## MgAgZn2S4 (space group Ama2)
mBEEF results
calculated VBM–CBM gap: 0.00 eV

## As$_{2}$Li$_{3}$Y (space group P-3m1), fixed Li$_{3}$AcAs$_{2}$ cell
hybrid DFT (HSE06) results
calculated VBM–CBM gap: 0.94 eV

## Al$_{6}$CoNiPt$_{2}$ (space group P3m1)
DFT (r2SCAN) results
calculated VBM–CBM gap: 0.00 eV

## K4TlInCl6 (space group C2/m), +1.5% biaxial strain in the (010) plane
TASK results
calculated VBM–CBM gap: 5.14 eV

## CdCu$_{2}$Se$_{4}$Si (space group I-42m)
hybrid DFT (HSE06) results
calculated VBM–CBM gap: 1.52 eV

## H$_{6}$NO$_{2}$Sb (space group Cmmm)
r2SCAN+D3(BJ) results
calculated VBM–CBM gap: 0.00 eV

## Br$_{2}$Cs$_{2}$F$_{4}$Hf (space group C2/m), under biaxial strain of +3% in the (001) plane, other dimensions fixed
SOGGA results
calculated VBM–CBM gap: 4.85 eV

## WSnSeS3, sheet
HSE12s results
calculated VBM–CBM gap: 0.00 eV

## Al$_{3}$CuIrPt (space group Pmm2)
HSE12s results
calculated VBM–CBM gap: 0.00 eV

## LiPtRhSc (space group F-43m)
LAK results
calculated VBM–CBM gap: 0.00 eV

## AgK$_{5}$O$_{2}$Se (space group P4/mmm)
HISS results
calculated VBM–CBM gap: 3.34 eV

## WSe2 (space group P-6m2), +1.5% biaxial strain in the (0001) plane
rev-vdW-DF2 results
calculated VBM–CBM gap: 0.98 eV
observed: unstrained WSe2 (2H): band gap 1.2 eV (indirect, bulk, approximate)

## RbHgTlCl6 (space group P312), on the lattice of CsHgTlCl6
HSE12s results
calculated VBM–CBM gap: 3.46 eV

## RbIn2GaI4 (space group P2/m)
MN15 results
calculated VBM–CBM gap: 3.25 eV

## AlB4P3As2 (space group R3m)
sX-LDA results
calculated VBM–CBM gap: 0.56 eV

## C$_{2}$H$_{4}$Bi$_{4}$ (space group Cc)
HSE06+D3(BJ) results
calculated VBM–CBM gap: 0.90 eV

## BaO$_{6}$RuSrTi (space group F-43m), [111] axis strained uniaxially by +4.5%
DFT (PBEsol) results
calculated VBM–CBM gap: 0.00 eV

## HfIr$_{2}$Sc (space group P4$_{2}$/mmc), [100] axis strained uniaxially by +1.2%
hybrid DFT (HSE06) results
calculated VBM–CBM gap: 0.00 eV

## 27R-silicon carbide
hybrid DFT (HSE06) results
calculated VBM–CBM gap: 2.95 eV
observed: SiC (6H, P63mc): band gap 3.0 eV (300 K)

## C$_{3}$H$_{12}$AlN (space group R3m), at 3 GPa
HSE06+D3 results
calculated VBM–CBM gap: 6.77 eV

## CsF$_{6}$RbSn (space group P312)
hybrid DFT (HSE06) results
calculated VBM–CBM gap: 7.70 eV

## LaNiO$_{3}$ (space group Imma)
MVS results
calculated VBM–CBM gap: 0.00 eV
observed: LaNiO3 (R-3c): band gap 0 eV (a metal, no gap)

## Cd$_{7}$SSe$_{5}$Te (space group R3m)
vdW-DF2 results
calculated VBM–CBM gap: 0.00 eV

## Al$_{3}$O$_{7}$V (space group R3m), fixed Ga$_{3}$VO$_{7}$ cell
hybrid DFT (HSE06) results
calculated VBM–CBM gap: 4.83 eV

## Al$_{5}$Cu$_{4}$Ta (space group P4/mmm)
DFT (PBEsol) results
calculated VBM–CBM gap: 0.00 eV

## B$_{4}$V$_{3}$ (space group Immm), under +3% shear between [001] and [010]
DFT (r2SCAN) results
calculated VBM–CBM gap: 0.00 eV

## hexagonal cadmium telluride, under +1.5% shear between [0001] and [11-20]
SCAN+rVV10 results
calculated VBM–CBM gap: 0.98 eV
observed: CdTe (P63mc): band gap 1.47 eV (film, UV-Vis absorption)

## STe$_{3}$VW (space group P3m1), AFM, alternating (0001) planes
DFT-LDA results
calculated VBM–CBM gap: 0.00 eV

## C$_{2}$H$_{6}$Zn (space group P2$_{1}$/c), at 4 GPa
DD-r2SCANH results
calculated VBM–CBM gap: 6.47 eV

## LaAu5 (space group F-43m)
DFT (r2SCAN) results
calculated VBM–CBM gap: 0.00 eV

## LaBiAl2O6 (space group P-3m1)
SCAN results
calculated VBM–CBM gap: 2.46 eV

## Ga$_{2}$In$_{4}$Se$_{3}$Te$_{3}$ (space group P3m1), (0001) in-plane biaxial strain of +2.4%
HSE06+D3 results
calculated VBM–CBM gap: 0.53 eV